ScInO3 (#148) by DFT-r2SCAN -> E_form -2.82 eV/atom
CaGa2Te2S2 (#166) by r2SCAN+rVV10 -> D_calc 4.23 g/cm³, E_coh per atom 3.87 eV/atom
Al5O6(BO3) (#36) by r2SCAN+rVV10 -> volume 10.9 Å³/atom [experiment: volume 10.91 Å³/atom (diffraction)]
BaPdS2 (#63) by DFT-r2SCAN -> E_form -1.44 eV/atom
ordered AgBTe0.5Se1.5 (20-1) (#5) by DFT-r2SCAN -> surface energy γ 0.26 J m-2
BaAl4O7 (#15) by diffusion Monte Carlo on cohesion (with LDA's fixed nodes, against r2SCAN) -> diffusion Monte Carlo correction to the cohesive energy 0.03 eV/atom
HgPdTeO6 (#163) by DFT-HSE06 -> calculated direct band gap 2.91 eV
Ti2Ni (Fd-3m), (110) surface by DFT-r2SCAN -> surface energy γ 2.18 J m-2